Calculated properties

Heusler CeCu2In by r2SCAN meta-GGA → density of states within about 0.2 eV of the Fermi level 1.288 states/eV per atom, mean Fermi velocity 1.910 10⁵ m/s, spin polarisation near the Fermi level 58.41 %, largest spin moment on one atom 0.387 μB; vs measured: ordered moment 0.4 μB (single crystal, for Ce, neutron scattering)
orthorhombic WRh3 (001) surface [#59], 4.7-Å-thick slab by HSE06 hybrid DFT → density of states within about 0.2 eV of the Fermi level 0.897 states/eV per atom
ScHfIr2 [I4/mmm], (100) surface, 8.8 Å film by optB88-vdW (remark: doubtful) → density of states within about 0.2 eV of the Fermi level 0.609 states/eV per atom
orthorhombic FeCo5 [#65] by HISS → density of states within about 0.2 eV of the Fermi level 0.252 states/eV per atom, spin polarisation near the Fermi level -26.60 %, largest spin moment on one atom 3.532 μB
tetragonal HfPd2In [#123] by BEEF-vdW → density of states within about 0.2 eV of the Fermi level 0.513 states/eV per atom, mean Fermi velocity 4.242 10⁵ m/s
monoclinic Nb4Ru5Ni (100) surface [#12], 13.4-Å-thick slab by GGA-PBEsol → density of states within about 0.2 eV of the Fermi level 0.771 states/eV per atom
rhombohedral TiV2NiSi2 (11-20) surface [#166], 5.5-Å-thick slab by r2SCAN+rVV10 (remark: doubtful) → density of states within about 0.2 eV of the Fermi level 0.794 states/eV per atom, spin polarisation near the Fermi level 9.52 %, largest spin moment on one atom 2.420 μB
Ti2Nb, (001)-oriented film, around 13 angstroms thick, outermost titanium swapped out for tantalum by DFT-LDA → density of states within about 0.2 eV of the Fermi level 1.222 states/eV per atom
hexagonal ScAgGa (11-20) surface [#194], 4.4-Å-thick slab by r2SCAN meta-GGA → density of states within about 0.2 eV of the Fermi level 0.741 states/eV per atom
ScHf2Zn9 [C2/m], (100) surface, 12.5 Å film by GGA-PBEsol → density of states within about 0.2 eV of the Fermi level 0.654 states/eV per atom
rhombohedral Pd2NiAu (10-10) surface [#166], 6.4-Å-thick slab by GGA-PBEsol → density of states within about 0.2 eV of the Fermi level 1.365 states/eV per atom, spin polarisation near the Fermi level -61.15 %, largest spin moment on one atom 0.944 μB
cubic PdCuZnAl (110) surface [#216], 10.6-Å-thick slab by r2SCAN+SOC (remark: doubtful: the k-mesh, or the interpolation on it, may be too coarse) → density of states within about 0.2 eV of the Fermi level 0.311 states/eV per atom